Calculated properties

HfO6Sr2Ti (Pmm2); SCAN (remark: doubtful); directionally averaged hole effective mass (harmonic mean) 1.329 m₀
CrN2W (P-6m2); PBEsol (remark: not the ground state; doubtful); formation energy -0.52 eV per atom
LuO3Y (P3m1); SevenNet-l3i5 (machine-learned potential); G_VRH 35.35 GPa; VRH-averaged elastic modulus E 98.07 GPa; elastic stiffness constant C11 251.3 GPa; elastic stiffness constant C12 148.5 GPa; elastic stiffness constant C13 96.31 GPa; elastic stiffness constant C33 169.3 GPa
AgIn4 (P-6m2); LDA (remark: without LO-TO splitting); highest phonon wavenumber at q = 0 (without LO–TO splitting) 157 1/cm
Ge3N8Si2Sn (C2); PET-MAD-S 1.6 (machine-learned potential); volume per atom 11.2 Å³/atom
Ba2HfO6Zr (Fm-3m), +3% uniaxial strain along [110]; PBE; electron band mass 0.49 m₀
Cr2MnO8Zn2 (P21/c); PBE+U; formation energy -1.80 eV per atom
Ge3PbSi2 (Cm); PBEsol (remark: doubtful: it includes the strain energy of another functional's geometry); formation energy 0.18 eV per atom
W2TiVO8 (Pmmm), +1.5% biaxial strain in the (001) plane; PW91 (remark: doubtful); average DOS within approximately ±0.4 eV of the Fermi level 0.646 states/eV per atom
Mg3ZnF8 (Cmmm); SevenNet-l3i5 (machine-learned potential); G_VRH 45.59 GPa; VRH-averaged elastic modulus E 117.1 GPa; Voigt-Reuss-Hill Poisson ratio ν_VRH 0.284; polycrystalline longitudinal sound velocity 6.590 km/s; S-wave velocity of the polycrystalline material 3.618 km/s; θ_D from the mean sound velocity 531.5 K
NbO5Ta (P2/m), +2.4% biaxial strain in the (001) plane; r2SCAN (remark: doubtful); minimum first-shell distance around O 1.801 Å
Hf3O8Zr (Amm2), -2% uniaxial strain along [001]; r2SCAN; calculated E_g^dir 4.865 eV
SnSiO4 (Cmmm); revTPSS (remark: without LO-TO splitting); highest phonon wavenumber at q = 0 (without LO–TO splitting) 836 1/cm
Ag2O2Pd (Immm); SevenNet-0 (machine-learned potential); volume per atom 14.4 Å³/atom [experimental value: volume = 13.56 Å³/atom (diffraction)]
HgMg3S3Se (P3m1); PBE; crystal density 3.745 g/cm3; average nearest-neighbor distance ⟨d_NN⟩ 2.507 Å; unit-cell parameter a 4.132 Å; length of lattice vector c 13.46 Å; ⟨d⟩ from the Mg site to its 4 NNs 2.499 Å
ClLiO2Se2 (Imm2); r2SCAN+D3(BJ); directionally averaged hole effective mass (harmonic mean) 1.119 m₀
AlInO3 (R32); PBEsol; electron band mass 0.26 m₀
AlO6Sc3 (Cm), on the lattice of Ga3AlO6; PBEsol; average nearest-neighbor distance ⟨d_NN⟩ 1.943 Å; mean distance between the Sc site and its first-shell neighbors 2.107 Å
AlNiS7Y3 (P63), +1% biaxial strain in the (0001) plane; PBE; unit-cell parameter a 9.667 Å; crystal density 3.906 g/cm3; average nearest-neighbor distance ⟨d_NN⟩ 2.435 Å
LiAgF2 (R-3m), -1% uniaxial strain along [1-100]; PBE; energy difference ΔE with respect to the unstrained lattice 0.242 meV/atom; σ_uniaxial (tensile > 0) -0.627 GPa
LiNaSb2Se4 (Pmm2), +2% uniaxial strain along [001], other dimensions held; HSE06; calculated E_g^dir 0.565 eV
Bi2Sb4Se6Te3, 2D sheet; PBE; directionally averaged hole effective mass (harmonic mean) 0.748 m₀
Al3NiRu2 (Pmmm), +2.25% uniaxial strain along [100], other dimensions held; PBEsol; average DOS within approximately ±0.4 eV of the Fermi level 0.381 states/eV per atom
CoIrMoNi (Pmmm), +1.5% shear strain between [100] and [001]; MACE-MPA-0 (machine-learned potential); energy difference ΔE with respect to the unstrained lattice 1.163 meV/atom; τ 1.923 GPa
FeO6RuSc2 (C2/m); r2SCAN; net magnetic moment μ 0.58 Bohr magnetons per atom
GeZrO4 (P-4m2); PBE; electron band mass 0.26 m₀
HfO8Ti2W (Pmmm), +2.4% biaxial strain in the (001) plane; PBEsol; energy difference ΔE with respect to the unstrained lattice 20.99 meV/atom; mean biaxial stress (tension positive) 12.27 GPa
Al4As2PSb (Pmm2), +0.5% uniaxial strain along [001]; PBEsol; longest Al bond length in the first coordination shell 2.613 Å; average strain perpendicular to the loading direction -0.166 %
HfO8TiZr2 (Pm), -3% biaxial strain in the (001) plane; PBEsol; unit-cell parameter a 6.160 Å; b lattice parameter 3.824 Å; length of lattice vector c 9.816 Å; crystal density 3.856 g/cm3; average nearest-neighbor distance ⟨d_NN⟩ 1.917 Å; minimum first-shell distance around Ti 1.774 Å
Al2AsSb (P-4m2), at 4 GPa; HSE06; calculated E_gap 1.31 eV
Heusler Ag2InLi; PET-MAD-S 1.6 (machine-learned potential); G_VRH 17.34 GPa; VRH-averaged elastic modulus E 47.67 GPa; elastic stiffness constant C11 68.96 GPa; elastic stiffness constant C12 60.38 GPa; elastic stiffness constant C44 39.57 GPa; Voigt-Reuss-Hill Poisson ratio ν_VRH 0.374
NiPtSn2Ti2 (R3m); PBE; volume per atom 18.9 Å³/atom